Simulation summary

Compound, Space group, System, Functional, Remark, Result, experiment
Li₂PNO₂, Cmc2₁, +3% (010) biaxial strain, r2SCAN, -, calculated E_gap 6.17 eV, -
orthorhombic dinickel silicide, -, uniaxial strain ε = +1% along [001], PET-OMAD-S (machine-learned potential), -, cell volume per atom 10.7 A^3/atom, unstrained Ni2Si (Pnma): volume 10.92 Å³/atom (diffraction)
WSeTe, P63mc, -1% uniaxial strain along [11-20], HSE06@PBE, -, calculated E_gap 1.05 eV, -
Mn₂OSe, P4̄m2, -2% (001) biaxial strain, rVV10+U, -, largest local magnetic moment (spin contribution) 4.281 Bohr magnetons, -
thortveitite-type YPS, -, -1% (100) biaxial strain, HSE06@PBE, -, calculated E_gap 6.61 eV, -
manganous sulfide, P6₃/mmc, at 7.5 GPa, PBE, -, DOS within ~0.2 eV of E_F 0.421 states/eV per atom; mean Fermi velocity ⟨v_F⟩ 2.711 10⁵ m/s; largest local magnetic moment (spin contribution) 2.359 Bohr magnetons, "MnS (α, Fm-3m) at ambient pressure: ordered moment 5 μB (for Mn, 4.2 K)"
Ga₄Al₂P₅As, Pmm2, -, PET-OMAD-S (machine-learned potential), -, cell volume per atom 20.6 A^3/atom, -
beta-GaAlO₃, C2/m, "+3% [010] uniaxial strain, lateral dimensions fixed", PBE0@PBE, -, calculated direct band gap 5.363 eV, "GaAlO3 (alloy, R-3c): band gap 6.45 eV (film, XPS energy-loss onset)"
Pb₂NbZrO₆, P4/mmm, -1% (001) biaxial strain, PBE, -, lattice constant a 4.095 angstrom; c lattice constant 8.340 angstrom; ρ_calc 8.248 g/cm^3; average nearest-neighbor distance ⟨d_NN⟩ 2.213 angstrom; shortest bond length from Pb to its first coordination sphere 2.896 angstrom; longest Pb–neighbour distance in the first coordination sphere 2.929 angstrom, -
RhCo₃, Cmmm, -, RPBE, -, E_form 0.05 eV per atom, -
HfSn₂Se₆, P3̄m1, -, PBE, doubtful: it includes the strain energy of another functional's geometry, E_form -0.66 eV per atom, -
NaCrO2, C2/m, -, PBE, -, largest local magnetic moment (spin contribution) 2.733 Bohr magnetons, -
Mn₂SeTe, -, free-standing 2D crystal, optB88-vdW, not the ground state; doubtful, work function 5.09 eV, -
Al6N3PAs2, Cm, -, PET-OMAD-S (machine-learned potential), -, G_Hill 50.24 GPa; VRH-averaged elastic modulus E 131.0 GPa, -
hexagonal-diamond germanium, P6₃/mmc, "+2.4% (0001) biaxial strain, out-of-plane dimension fixed", LDA, without LO-TO splitting, highest phonon wavenumber at q = 0 (without LO–TO splitting) 286 cm⁻¹, "unstrained Ge (4-layer polytype, P63/mmc): highest zone-centre phonon 299 cm⁻¹ (powder, Raman)"
germanium(IV) selenide, I4̄2d, uniaxial strain ε = +4.5% along [001], PET-OMat-S (machine-learned potential), -, lowest Γ-point phonon frequency excluding acoustic modes (imaginary reported as negative) 46.31 cm⁻¹, -
Li₂VBiO₆, R3, lattice fixed to that of Li₂NbBiO₆, PBEsol, doubtful, conduction-band effective mass 0.69 m_0, -
SiGe₇, Pmm2, +2% (100) biaxial strain, CHGNet 0.3.0 (machine-learned potential), -, strain energy per atom 2.193 meV per atom; mean in-plane stress σ_∥ (positive = tensile) 0.804 GPa, -
Nb₈C₃N₅, Amm2, uniaxial strain ε = +1.5% along [010], PBEsol, -, cell volume per atom 11.0 A^3/atom, -
GeVCSn, P3m1, -, LAK, -, DOS within ~0.2 eV of E_F 0.432 states/eV per atom; DOS spin polarization near E_F 48.47 %; largest local magnetic moment (spin contribution) 2.530 Bohr magnetons, -
RuRhCo2, Cmmm, -, r2SCAN+rVV10, -, net magnetization 1.55 μ_B/atom, -
W2O3Te3, Cmm2, at 4 GPa, RPBE, -, calculated E_gap 0.00 eV, -
IrPt7Ge2Si6, Pm, -, PBE, -, cell volume per atom 15.6 A^3/atom, -
aluminum trihydride, R3̄c, -, PBEsol, -, static k value 12.6, -